First-principles data

- monoclinic Bi2(SO4)3 [C2/c]: GW (G₀W₀@r²SCAN) calculated E_g (direct) 7.18 eV, VBM quasiparticle weight Z 0.79, quasiparticle weight at the conduction band minimum 0.84, calculated electronic band gap E_g with SOC included 6.02 eV, calculated lowest direct energy gap with spin–orbit effects 6.03 eV
- ErH3 [P-3c1]: HSE06 (remark: 4f levels left out) calculated E_g (direct) 0.15 eV
- NaP4N7 [Pmn21]: HSE06 calculated E_g (direct) 5.89 eV, calculated electronic band gap E_g with SOC included 5.80 eV
- orthorhombic Na2NiS2 [Cmc2_1]: HSE06 calculated E_g (direct) 2.92 eV, calculated electronic band gap E_g with SOC included 2.39 eV
- zinc-blende CdTe: HSE06 calculated E_g (direct) 1.57 eV, calculated electronic band gap E_g with SOC included 1.27 eV, calculated lowest direct energy gap with spin–orbit effects 1.27 eV [lab value: band gap 1.43 eV (zincblende, 298 K), band gap 1.44 eV]
- orthorhombic Mg2TeS4 [Fdd2]: r²SCAN calculated E_g (direct) 1.63 eV, calculated electronic band gap E_g with SOC included 1.21 eV
- orthorhombic Ba4Mn2PtO10 [Cmce]: HSE06 calculated E_g (direct) 3.25 eV, calculated electronic band gap E_g with SOC included 3.11 eV
- cubic Zn2TiO4 [Fd-3m]: HSE06 calculated E_g (direct) 5.33 eV, calculated electronic band gap E_g with SOC included 5.15 eV [lab value: optical gap 3.44 eV (cubic inverse spinel, direct Tauc plot, phase assigned within multiphase powder, diffuse reflectance Tauc plot), optical gap 3.56 eV (cubic inverse spinel, direct Tauc plot, phase assigned within multiphase powder, diffuse reflectance Tauc plot)]
- K3Tl2Br5 [C2/m]: r²SCAN+rVV10 calculated E_g (direct) 3.92 eV, calculated electronic band gap E_g with SOC included 3.62 eV
- monoclinic BaPbHgO2Br2 [Cm]: HSE06 calculated E_g (direct) 3.86 eV, calculated electronic band gap E_g with SOC included 3.59 eV, calculated lowest direct energy gap with spin–orbit effects 3.65 eV
- triclinic C34H32CoN6O6 [P-1]: r²SCAN+rVV10 calculated E_g (direct) 0.56 eV
- monoclinic Ca2CeZrN4 [P2/m]: HSE06 calculated E_g (direct) 1.82 eV, calculated electronic band gap E_g with SOC included 1.72 eV
- tetragonal FeThF6 [I4/mmm]: r²SCAN+U calculated E_g (direct) 3.52 eV, calculated electronic band gap E_g with SOC included 3.36 eV
- rhombohedral Sr3LaNb3O12 [R3]: HSE06 calculated E_g (direct) 4.87 eV, calculated electronic band gap E_g with SOC included 4.72 eV
- monoclinic Sr3Si2As4 [C2/c]: HSE06 calculated E_g (direct) 1.49 eV, calculated electronic band gap E_g with SOC included 1.47 eV
- triclinic Bi3VO7 [P-1]: r²SCAN calculated E_g (direct) 2.94 eV, calculated electronic band gap E_g with SOC included 2.82 eV
- tetragonal CaCeH5 [I4_1md]: HSE06 calculated E_g (direct) 1.49 eV
- monoclinic Li2CeMnCl8 [P2/m]: HSE06 calculated E_g (direct) 1.55 eV
- cubic double perovskite Sr2NiMoO6: HSE06 calculated E_g (direct) 3.62 eV
- monoclinic MgH2F6 [C2/c]: HSE06 calculated E_g (direct) 6.87 eV, calculated electronic band gap E_g with SOC included 6.80 eV
- triclinic Y2MoO4(SeO3)2 [P-1]: HSE06 calculated E_g (direct) 4.46 eV, calculated electronic band gap E_g with SOC included 4.42 eV
- SrMgSi [Pnma]: GW (G₀W₀@HSE06) calculated E_g (direct) 0.51 eV, VBM quasiparticle weight Z 0.75, quasiparticle weight at the conduction band minimum 0.76, calculated electronic band gap E_g with SOC included 0.50 eV, calculated lowest direct energy gap with spin–orbit effects 0.50 eV
- triclinic C28H28N4O2S2 [P-1]: HSE06 calculated E_g (direct) 3.09 eV, calculated electronic band gap E_g with SOC included 3.09 eV
- monoclinic CaAg2CrF8 [P2/m]: HSE06 calculated E_g (direct) 0.80 eV